1. wurtzite GaN doped with 50% Y on the cation sites, no applied stress, one SQS realization with cell contents Ga24Y24N48: HSE06 (remark: not checked against measurements) lattice constant a 3.570 Å, lattice constant c 5.212 Å
2. layered hexagonal (held flat) AlN with In on 8.33% of the cation sites, with the dopants filling adjacent basal planes in turn, stress-free, Al44In4N48 cell: r2SCAN (remark: not checked against measurements) lattice constant a 3.330 Å, lattice constant c 4.240 Å
3. vacancy-compensated Ca-doped Pca2₁ HfO2, Ca on 3.12% of cation sites and vacancies on 1.56% of O sites, (111) thin film under -1% biaxial strain, one quasirandom Hf31CaO63 supercell: PBEsol (remark: not checked against measurements) lattice constant a 5.209 Å, lattice constant b 5.006 Å, lattice constant c 5.046 Å
4. La2Sn5 (Cmmm), setting with a shortest and b longest: r2SCAN lattice constant a 4.641 Å, lattice constant b 36.495 Å, lattice constant c 4.717 Å [measured: a = 4.638, b = 35.813, c = 4.698 Å (polycrystal, powder X-ray diffraction, on the paper's own axes)]
5. layered hexagonal (held flat) GaN with Ca on 16.7% of the cation sites and Ge on 16.7% of the cation sites, stress-free, one quasi-random Ga32Ca8Ge8N48 cell: r2SCAN (remark: not checked against measurements) lattice constant a 3.425 Å, lattice constant c 4.668 Å
6. polar o-ZrO2 with 12.5% of the cations replaced by Y, placed by filling adjacent cation planes normal to its b axis in turn, and 3.12% of the O sites vacant for compensation, Zr28Y4O62 supercell, zero stress: r2SCAN (remark: the polar phase is strongly distorted) lattice constant a 5.268 Å, lattice constant b 5.134 Å, lattice constant c 5.137 Å
7. Pca2_1 HfO2:Al with 6.25% Al on the cation sublattice and 1.56% compensating plus 1.56% uncompensated V_O on the O sublattice, no applied stress, one SQS realization with cell contents Hf30Al2O62: LDA (remark: not checked against measurements) lattice constant a 5.160 Å, lattice constant b 4.952 Å, lattice constant c 4.974 Å
8. rock salt-type AlN:Zn,Mo (12.5% Zn, 4.17% Mo, relative to all cations), no applied stress, one SQS realization with cell contents Al40Zn6Mo2N48: r2SCAN (remark: not checked against measurements) lattice constant a 4.098 Å
9. osmium (P63/mmc): PBEsol lattice constant a 2.7287 Å, lattice constant c 4.3083 Å [measured: a = 2.73, c = 4.31 Å]
10. vacancy-compensated Tb-doped Pca2₁ HfO2, Tb on 12.5% of cation sites and vacancies on 3.12% of O sites, no applied stress, one SQS realization with cell contents Hf28Tb4O62: LDA (remark: not checked against measurements) lattice constant a 5.194 Å, lattice constant b 5.021 Å, lattice constant c 5.067 Å
11. YZnSn2 (P4/nmm): r2SCAN lattice constant a 4.334 Å, lattice constant c 9.908 Å
12. Gd–Ti co-doped polar o-phase Hf0.5Zr0.5O2 (Pca2_1) with Gd on 6.25% and Ti on 3.12% of cation sites, compensated by vacancies on 1.56% of O sites, no applied stress, one SQS realization with cell contents Zr15Hf14Gd2TiO63: r2SCAN (remark: not checked against measurements) lattice constant a 5.268 Å, lattice constant b 5.080 Å, lattice constant c 5.108 Å
13. AlN:Mg,Ta (25 and 12.5 cat%, respectively), layered hexagonal structure with the layers fixed flat, film constrained in plane to the (0001) net of the wurtzite phase, equibiaxial strain +3%, alloy modeled by one Al30Mg12Ta6N48 SQS: r²SCAN+rVV10 (remark: not checked against measurements) lattice constant a 3.314 Å, lattice constant c 4.329 Å
14. polar orthorhombic (Pca21) HfO2 with La on 6.25% of the cation sites, compensating vacancies on 1.56% of the O sites and uncompensated vacancies on 1.56% of the O sites, stress-free, one quasi-random Hf30La2O62 cell: PBEsol (remark: not checked against measurements) lattice constant a 5.252 Å, lattice constant b 5.036 Å, lattice constant c 5.081 Å
15. SrHfO3 (perovskite, 8 f.u. cell, 1 Ta in place of Hf, 1 N in place of O), minimum-energy configuration among those sampled, fully optimized, P1 symmetry, a ≤ b ≤ c in pseudocubic notation: PBEsol (remark: not checked against measurements) lattice constant a 4.051 Å, lattice constant b 4.058 Å, lattice constant c 4.087 Å, volume per formula unit 67.20 Å³, mean bond angle at the anions that join octahedra 157.4 degrees, largest deviation of a cell angle from 90° 0.3 degrees
16. vacancy-compensated In-doped Pca2₁ ZrO2, In on 6.25% of cation sites and vacancies on 1.56% of O sites, (001) thin film under +2% biaxial strain, one quasirandom Zr30In2O63 supercell: LDA (remark: not checked against measurements) lattice constant a 5.316 Å, lattice constant b 5.125 Å, lattice constant c 4.983 Å
17. Ce-doped rutile TiO2 (1 Ce replacing Ti in 8 formula units), stress-free, space group Cm, the ideal rutile cell's axes a ≤ b: r²SCAN+rVV10 (remark: not checked against measurements; its symmetry isn't settled) lattice constant a 4.676 Å, lattice constant b 4.676 Å, lattice constant c 3.041 Å, volume per formula unit 33.23 Å³, largest deviation of a cell angle from 90° 2.1 degrees
18. defective WZ GaN ([V_cation] = 2.08% of cation sites, [V_N] = 2.08% of N sites, mutually compensating), Ga47N47 supercell, zero stress: HSE06 lattice constant a 3.193 Å, lattice constant c 5.192 Å
19. wurtzite AlN with La on 8.33% of the cation sites, (0001) film at -1% biaxial strain, one quasi-random Al44La4N48 cell: PBEsol (remark: not checked against measurements) lattice constant a 3.155 Å, lattice constant c 5.112 Å
20. wurtzite GaN with Be on 16.7% of the cation sites and Sn on 16.7% of the cation sites, stress-free, one quasi-random Ga32Be8Sn8N48 cell: HSE06 (remark: not checked against measurements) lattice constant a 3.180 Å, lattice constant c 5.154 Å
21. Al0.75Sc0.25N, layered hexagonal, buckling suppressed by constraint, Ga dopant on 8.33% of cation sites, no applied stress, one SQS realization with cell contents Al32Sc12Ga4N48: LDA lattice constant a 3.377 Å, lattice constant c 4.232 Å
22. AlN, layered hexagonal, buckling suppressed by constraint, Dy dopant on 33.3% of cation sites, no applied stress, one SQS realization with cell contents Al32Dy16N48: LDA (remark: not checked against measurements) lattice constant a 3.501 Å, lattice constant c 4.498 Å
23. wurtzite AlN doped with 25% Sc on the cation sites, (0001) thin film under 0% biaxial strain, one quasirandom Al36Sc12N48 supercell: PBEsol (remark: not checked against measurements) lattice constant a 3.226 Å, lattice constant c 4.989 Å
24. wurtzite Al0.67Sc0.33N doped with 16.7% Lu on the cation sites, no applied stress, one SQS realization with cell contents Al24Sc16Lu8N48: r2SCAN (remark: not checked against measurements) lattice constant a 3.389 Å, lattice constant c 4.995 Å
25. perovskite SrTiO3, (110) film at 0% biaxial strain, space group Cm, pseudocubic axes a ≤ b: LDA (remark: not checked against measurements; its symmetry isn't settled) lattice constant a 3.841 Å, lattice constant b 3.870 Å, lattice constant c 3.854 Å, volume per formula unit 57.28 Å³, mean bond angle at the anions that join octahedra 171.7 degrees, largest deviation of a cell angle from 90° 0.1 degrees
26. Pd2Al3 (P-3m1), D513 structure: RPBE lattice constant a 4.275 Å, lattice constant c 5.236 Å [measured: a = 4.21, c = 5.15 Å]
27. wurtzite GaN doped with 8.33% Lu on the cation sites, no applied stress, one SQS realization with cell contents Ga44Lu4N48: LDA (remark: not checked against measurements) lattice constant a 3.195 Å, lattice constant c 5.168 Å
28. wurtzite Al0.83Sc0.17N doped with 12.5% La on the cation sites, no applied stress, one SQS realization with cell contents Al34Sc8La6N48: HSE06 (remark: not checked against measurements) lattice constant a 3.298 Å, lattice constant c 5.128 Å
29. vacancy-compensated Ba-doped Pca2₁ Hf0.5Zr0.5O2, Ba on 6.25% of cation sites and vacancies on 3.12% of O sites, (111) thin film under -2% biaxial strain, one quasirandom Hf15Zr15Ba2O62 supercell: PBEsol (remark: not checked against measurements) lattice constant a 5.248 Å, lattice constant b 5.001 Å, lattice constant c 5.085 Å
30. wurtzite GaN with Sc on 25% of the cation sites, (0001) film at -1% biaxial strain, one quasi-random Ga36Sc12N48 cell: r²SCAN+rVV10 (remark: not checked against measurements) lattice constant a 3.234 Å, lattice constant c 5.238 Å
31. Li and Si co-doped wurtzite AlN (2.08% and 4.17% of cation sites, respectively), no applied stress, one SQS realization with cell contents Al45Si2LiN48: LDA (remark: not checked against measurements) lattice constant a 3.084 Å, lattice constant c 4.936 Å
32. rock salt-type AlN:Y (16.7% of cations), no applied stress, one SQS realization with cell contents Al40Y8N48: r²SCAN+rVV10 (remark: not checked against measurements) lattice constant a 4.229 Å